Simulation summary

LDA gives L10 NiFe (space group P4/mmm) (started as Cmmm) a magnetic moment of 1.63 Bohr magnetons per atom. In experiments on Fe0.5Ni0.5 (alloy, Fm-3m), the saturation moment per atom is 1.65 μB (magnetisation).
PBEsol predicts that zinc blende gallium monoarsenide (space group F$\bar{4}$3m) has a G$_{Hill}$ of 43.18 GPa, an isotropic Young's modulus in the Voigt–Reuss–Hill (VRH) scheme of 107.3 GPa, an elastic modulus C$_{11}$ of 109.4 GPa, an elastic modulus C$_{12}$ of 49.26 GPa and an elastic modulus C$_{44}$ of 55.00 GPa. As measured, it has a shear modulus of 47 GPa (polycrystal, 298 K), a Young's modulus of 123 GPa, a C11 of 118 GPa (zincblende), a C12 of 53.72 GPa (single crystal, 300 K) and a C44 of 59.6 GPa (cubic, 298 K).
PBE predicts that SiGe$_{7}$ (space group Amm2) (+2% [010] uniaxial strain, lateral dimensions fixed) has a nearest-neighbor distance averaged over all atoms of 2.483 angstrom, a minimum distance from Ge to its nearest neighbors of 2.469 angstrom and a distance from Ge to its farthest first-shell neighbor of 2.526 angstrom.
MACE-MPA-0+D3(BJ) (machine-learned potential) predicts that titanium orthosilicate (space group P2) has a bulk modulus of 26 GPa.